PBE0 gives BaSrCdP2 (barium strontium cadmium phosphide) (Cmc2_1, #36) (in the BaSrZnP2 lattice) a calculated lowest direct band-gap energy E$_{dir}$ of 2.295 eV.

HSE06 predicts that the indium gallium aluminum arsenide InGa$_2$AlAs$_4$ (Pmm2, #25) ((100) biaxial strain, ε = +2.4%) has a calculated lowest direct band-gap energy E$_{dir}$ of 0.836 eV, a strain energy per atom of 12.53 meV/atom and a mean in-plane normal stress in the tension-positive convention of 3.353 GPa.

HSEsol gives HfRuIrAl intermetallic (F$\bar{4}$3m, #216) (under uniaxial strain of +1% in the [111] direction) a calculated lowest direct band-gap energy E$_{dir}$ of 0.632 eV, a strain energy per atom of 1.617 meV/atom and a uniaxial stress σ (positive in tension) of 3.590 GPa.

DD-RSH-CAM predicts that wolframite-type InVO$_4$ has a calculated lowest direct band-gap energy E$_{dir}$ of 3.981 eV.

HISS gives Rb2P2SO5 (Imm2) (on the lattice of Cs2P2SO5) a calculated lowest direct band-gap energy E$_{dir}$ of 6.121 eV.

QSGW gives the zinc hafnium nitride ZnHfN$_2$ (P3m1, #156) (external pressure of 20 GPa) a calculated lowest direct band-gap energy E$_{dir}$ of 4.481 eV.

TASK predicts that ordered MgS$_{0.5}$Se$_{0.5}$ (R$\bar{3}$m, #166) ((0001) biaxial strain, ε = -1%) has a calculated lowest direct band-gap energy E$_{dir}$ of 5.123 eV.

PBEsol predicts that Mg2Hg2ZnSe5 (R3m) has a calculated lowest direct band-gap energy E$_{dir}$ of 0.230 eV.

HSEsol gives the strontium magnesium nitride SrMg$_2$N$_2$ (P$\bar{3}$m1, #164) a calculated lowest direct band-gap energy E$_{dir}$ of 2.858 eV.

HSE06 gives LaNbO4 (I41/a) a calculated lowest direct band-gap energy E$_{dir}$ of 5.853 eV. In experiments on LaNbO4 (C2/c), the optical gap is 4.35 eV (from a fit that allows for excitons, at an unstated temperature, by diffuse reflectance, on a powder).

HSE06 gives ordered Mg$_{0.75}$Zn$_{0.25}$O (R$\bar{3}$m, #166) (under uniaxial strain of -1.5% in the [0001] direction) a calculated lowest direct band-gap energy E$_{dir}$ of 5.342 eV.

TPSSh predicts that H4NF (P63mc) has a calculated lowest direct band-gap energy E$_{dir}$ of 7.718 eV.

LDA gives CdPbSSe (R3m, #160) a calculated lowest direct band-gap energy E$_{dir}$ of 1.277 eV.

HSE06 gives RbCsGaF5 (Pmmm) a calculated lowest direct band-gap energy E$_{dir}$ of 7.931 eV.

PBEsol gives Ba3In2As3P (C2) (at 4 GPa) a calculated lowest direct band-gap energy E$_{dir}$ of 0.853 eV.

HSE06 predicts that AuCuHgSnS4 (I-4) has a calculated lowest direct band-gap energy E$_{dir}$ of 0.422 eV and a harmonic average of the effective mass of holes over crystal directions of 0.197 m_e.

HSE06 gives the sodium lithium gold iodide NaLi$_2$AuI$_4$ (I$\bar{4}$2m, #121) (cell parameters taken from NaLi$_2$AgI$_4$) a calculated lowest direct band-gap energy E$_{dir}$ of 3.456 eV.

LDA predicts that PbHgSe2 (R3m) has a calculated lowest direct band-gap energy E$_{dir}$ of 0.773 eV.

r²SCAN predicts that chalcopyrite ZnGeAs$_2$ (under uniaxial strain of -3% in the [100] direction) has a calculated lowest direct band-gap energy E$_{dir}$ of 0.567 eV. As measured, unstrained ZnGeAs2 (chalcopyrite, I-42d) has a band gap of 1.15 eV (300 K).

revM11 gives AsNO (I2$_1$2$_1$2$_1$, #24) (cell parameters taken from PNO) a calculated lowest direct band-gap energy E$_{dir}$ of 10.52 eV.

HSE06 predicts that AlBN2 (R3m) has a calculated lowest direct band-gap energy E$_{dir}$ of 5.463 eV.

PBEsol predicts that chalcopyrite ZnSiN$_2$ ((001) biaxial strain, ε = -0.5%) has a calculated lowest direct band-gap energy E$_{dir}$ of 3.395 eV.

HSE12 predicts that Al3P2As (C2/m) has a calculated lowest direct band-gap energy E$_{dir}$ of 1.475 eV.

optPBE-vdW gives the lead zinc sulfide PbZnS$_2$ (Pmn2$_1$, #31) a calculated lowest direct band-gap energy E$_{dir}$ of 1.910 eV.